DFT results

Within HSE06, tetragonal ordered Ba0.5Sr0.5La4Mg (I4/mmm) is found to have a calculated band gap Eg of 0.0 eV.
Within PBEsol, Zn(Au) in triclinic Pt2Au2Cu3 (P-1) (1/8 substitution) is found to have a ΔE_sub of -0.8 eV.
cubic VMnRuCo(110) surface (F-43m) (8.2 Å thick film) was studied in r2SCAN+rVV10 (remark: doubtful), where its density of states N(E) averaged over approximately EF ± 0.2 eV equals 0.685 states/eV per atom, its spin polarisation of the electronic states near the Fermi level equals -21.30 % and its maximum local spin moment equals 3.971 μB.
trigonal ordered K0.5Na0.5CuTe(11-20) surface (P-3m1) (4.4 Å thick film) was studied in LDA, where its ionization potential (IP) equals 4.3 eV.
tetragonal ordered PuOI0.5Cl0.5 (P4mm) was studied in PBEsol, where its magnetic moment per atom equals 1.7 μ_B/atom.
A neutral Al vacancy in TaPt6Al (P4/mmm) (32-atom cell) was studied in r2SCAN, where its average outward displacement of the defect's nearest neighbors equals -0.001 Å and its maximum atomic displacement in the host lattice equals 0.058 Å.
rhombohedral NaF3(11-20) surface (R-3m) (3.7 Å thick film) was studied in vdW-DF2, where its E_surf equals 0.3 J/m2.
In the lab, Ni2Si (P63/mmc) shows a volume of 10.51 Å³/atom (diffraction). tetragonal dinickel silicide (Ni2Si) (I4/mmm) was studied in HSE06, where its atomic volume equals 12 Å^3/atom.
Y substituting for V (5-fold site) in V2O5 (P-1) (1 in 8) was studied in rVV10, where its ΔE_sub equals 1.0 eV.
The (100) surface of Cu8Si (I4/mmm) (15.0 Å film) was studied in HSE06, where its calculated band gap Eg equals 0.0 eV.
Within HSE06, W(Nb) (site 2 of 2) in monoclinic Ti5Nb3CN7 (Cm) (1/6 substitution) is found to have a ΔE_sub of 2.0 eV.
Within HSE06, rhombohedral V4Cr(10-11) surface (R-3m) (10.3 Å thick film) is found to have a work function of 3.7 eV.
A neutral Ag vacancy in Sc4Ag2ZnAl (R-3m) (32-atom cell, from the pure elements) was studied in SevenNet-l3i5 (machine-learned potential), where its E_form equals 1.0 eV.
Within r2SCAN, tetragonal LaNiBN(100) surface (P4/nmm) (5.6 Å thick film) is found to have an avg. NN distance rNN of 1.833 Å, a z_max − z_min of the slab's atomic positions of 3.675 Å and a min. internuclear distance of 1.368 Å.
Within BEEF-vdW, Zn(Mg) (next to 4 Au, 4 Ir and 6 Mg) in tetragonal Mg3IrAu2 (P4/mmm) (1/12 substitution) is found to have a density of states N(E) averaged over approximately EF ± 0.4 eV of 0.302 states/eV per atom.
The (100) facet of tetragonal neptunium diarsenide (NpAs2) (P4/nmm) (9.8 Å thick film) was studied in LDA, where its magnetic moment per atom equals 0.9 μ_B/atom.
The (100) surface of CoAlGe (P4/nmm) (11.7 Å film) was studied in r2SCAN, where its work function equals 4.8 eV.
Within r2SCAN, tetragonal Mg3La4Sc (P4/mmm) is found to have a density of states N(E) averaged over approximately EF ± 0.2 eV of 1.119 states/eV per atom.
Sb substituting for Si (site 2 of 2) in LuSi2NbO8 (I-4) (1 in 8) was studied in r2SCAN, where its total magnetization of the cell equals 1 μB and its maximum local spin moment equals 0.156 μB.
Within HSE12, monoclinic Eu2CN2Cl2(010) surface (C2/m) (10.3 Å thick film) is found to have a CBM depth below vacuum of 1.2 eV.
Within PBEsol, tetragonal Ir8In(110) surface (I4/mmm) (11.6 Å thick film) is found to have a density of states N(E) averaged over approximately EF ± 0.2 eV of 1.222 states/eV per atom.
Experimentally, Cd0.4Zn0.6O (alloy, wurtzite, P63mc) has an optical gap of 2.95 eV (direct, electrodeposited polycrystalline film, optical transmission). Within HSE06, rhombohedral ordered Cd0.4Zn0.6O (R-3m) is found to have a calculated largest energy gap near the Fermi level of 1.690 eV and a calculated E_LUMO − E_HOMO of 1.690 eV.
Within PBEsol, orthorhombic Ti2VPt (Ama2) is found to have a formation energy per atom of -0.6 eV atom⁻¹.
trigonal Pb2SnSTe2(11-20) surface (P3m1) (4.4 Å thick film) was studied in HSE06, where its calculated minimum vertical band gap equals 1.996 eV.